MoRu2Ag in P4/mmm, No. 123; PBEsol; near-Fermi-level density of states (DOS, window half-width ≈ 0.2 eV): 1.265 states/eV per atom; average electron speed at the Fermi level: 3.798 10⁵ m/s; Hill-averaged shear modulus GH: 83.10 GPa; Young's modulus (Voigt–Reuss–Hill average): 221.9 GPa; C11: 357.2 GPa; C12: 158.6 GPa
tetragonal AgInS2; HSE06; lowest Γ-point phonon frequency excluding acoustic modes (imaginary reported as negative): 38.79 cm-1
ordered WS1.5Te0.5 in Pm, No. 6; rev-vdW-DF2; enthalpy of formation: -0.7 eV atom⁻¹
Mo2CrS2Se4 in P3m1, -2% biaxial strain in the (0001) plane; LDA (remark: not the ground state; doubtful); energy relative to the unstrained structure: 11.71 meV/atom; mean in-plane stress (negative in compression): -5.167 GPa
SrGe2Se3 in P-3m1, No. 164; PET-OMat-S (machine-learned potential); Hill-averaged shear modulus GH: 31.36 GPa; Young's modulus (Voigt–Reuss–Hill average): 77.87 GPa; C11: 88.57 GPa; C12: 24.17 GPa; C13: 36.88 GPa; C33: 79.12 GPa
Ta3Pt4 in I4/mmm, No. 139; MACE-MPA-0 (machine-learned potential); enthalpy of formation: -0.7 eV atom⁻¹
fluorite-type BaF2; GW (G₀W₀@PBE); calculated smallest valence-to-conduction band gap at the same k-point: 9.840 eV [experiment: smallest direct gap = 11.0 eV (far-UV reflectance)]
NaBiSSe in R3m, No. 160; PBEsol; electron band mass: 0.19 m₀
Rb2HfCl2I4 in C2/m, +1% uniaxial strain along [100], other dimensions held; HSEsol; calculated smallest valence-to-conduction band gap at the same k-point: 3.291 eV; energy relative to the unstrained structure: 0.256 meV/atom; σ (uniaxial, tension positive): 0.218 GPa
MgIn2SnAs4 in I-42m, No. 121, under biaxial strain of +0.5% in the (001) plane; HSE06; volume per atom: 28 Å³ per atom
CaMgSe2 in P4/mmm; r2SCAN; volume per atom: 24 Å³ per atom
MgHfBi in P4/nmm, No. 129; PET-OMat-S (machine-learned potential); Hill-averaged shear modulus GH: 22.88 GPa; Young's modulus (Voigt–Reuss–Hill average): 60.93 GPa; C11: 94.45 GPa; C12: 66.89 GPa; C13: 25.51 GPa; C33: 119.5 GPa
Mn7Ir in I4/mmm, No. 139; SevenNet-0 (machine-learned potential); C44: 143.3 GPa; ν (Hill average): 0.433; longitudinal sound velocity vl (polycrystalline): 6.876 km s⁻¹; transverse sound velocity vt of the polycrystalline aggregate: 2.360 km s⁻¹; θD from the mean sound velocity: 359.7 K
VMo3 in Fm-3m; r2SCAN; C44: 85.02 GPa; ν (Hill average): 0.316; longitudinal sound velocity vl (polycrystalline): 6.549 km s⁻¹; transverse sound velocity vt of the polycrystalline aggregate: 3.395 km s⁻¹; θD from the mean sound velocity: 458.2 K
LaZnSi in P-6m2, No. 187, under biaxial strain of +2% in the (0001) plane; PBEsol; calculated band gap: 0.0 eV
HfPtPdCu in I-4m2, No. 119; r2SCAN; near-Fermi-level density of states (DOS, window half-width ≈ 0.2 eV): 0.349 states/eV per atom; average electron speed at the Fermi level: 5.782 10⁵ m/s; intraband plasma frequency ωp (isotropic average): 4.803 eV; ab-plane unscreened plasma frequency: 4.185 eV; ħω_p,c: 5.845 eV; ρ × λ (directional average): 14.10 10⁻¹⁶ Ω m²
LuBr2I in Cmcm; OFR2; mh* (harmonic average over directions): 1.079 m₀
NaCl-type CdS, [110] axis strained uniaxially by +0.5%; PBEsol; volume per atom: 20 Å³ per atom [experiment: unstrained CdS (F-43m): volume = 24.81 Å³/atom (diffraction)]
Rh3P2 in P-4m2, No. 115; optPBE-vdW; near-Fermi-level density of states (DOS, window half-width ≈ 0.4 eV): 0.603 states/eV per atom
TaMoGe2Si2 in Amm2, No. 38; PET-MAD-S 1.6 (machine-learned potential); lowest Γ-point phonon frequency excluding acoustic modes (imaginary reported as negative): 141.5 cm-1
Cu2S3 in Fdd2, on the lattice of Ag2S3; HSE06 (remark: doubtful: it relaxed to a cell whose proportions differ from the given one's by over 8%); calculated band gap: 2.1 eV
InAl2BSb4 in P3m1; HSE06 (remark: doubtful: it includes the strain energy of another functional's geometry); enthalpy of formation: 0.1 eV atom⁻¹
ordered MgTe0.25Se0.75 in Pm-3m, No. 221, under biaxial strain of -1% in the (111) plane; HSE06; lowest Γ-point phonon frequency excluding acoustic modes (imaginary reported as negative): 57.75 cm-1
TiAs2S6 in R3, No. 146, under biaxial strain of -0.75% in the (0001) plane; HSE06+D3; ε⊥ (normal to the (0001) plane): 0.084 %